Calculated properties

Task: estimate the r2SCAN+D3(BJ) result for WZrS3Se (space group P3m1) (+2.4% biaxial strain in the (0001) plane).
Answer: volume 21.5 Å³/atom

Q: What does DFT-PBE give for Li2PtGa intermetallic (space group F-43m)?
A: The volume is 14.1 Å³/atom.
Experimentally, Li2PtGa (F-43m) has a volume of 13.97 Å³/atom (diffraction).

Q: What does DFT-PBEsol give for TaCoAl intermetallic (space group Cmmm) (pressurized to 1.5 GPa)?
A: The volume is 13.8 Å³/atom.

Task: estimate the DFT (r2SCAN) result for Nb2CAs MAX phase (space group P63/mmc) (-1.5% biaxial strain in the (0001) plane).
Answer: volume 14.1 Å³/atom

Q: What does rigid-ion Morse (force field) give for tetragonal rutile tin(IV) oxide?
A: The volume is 12.0 Å³/atom.
Experimentally, SnO2 (P42/mnm) has a volume of 11.92 Å³/atom (diffraction).

Q: What does EAM (force field) give for Co3Pd2 (space group C2/m)?
A: The volume is 12.8 Å³/atom.

Q: What does DFT (LDA) give for vanadium(IV) selenide (space group P-3m1)?
A: The volume is 18.5 Å³/atom.

Task: estimate the DFT (LDA) result for BeAl intermetallic (space group P-6m2) (pressurized to 4 GPa).
Answer: volume 11.8 Å³/atom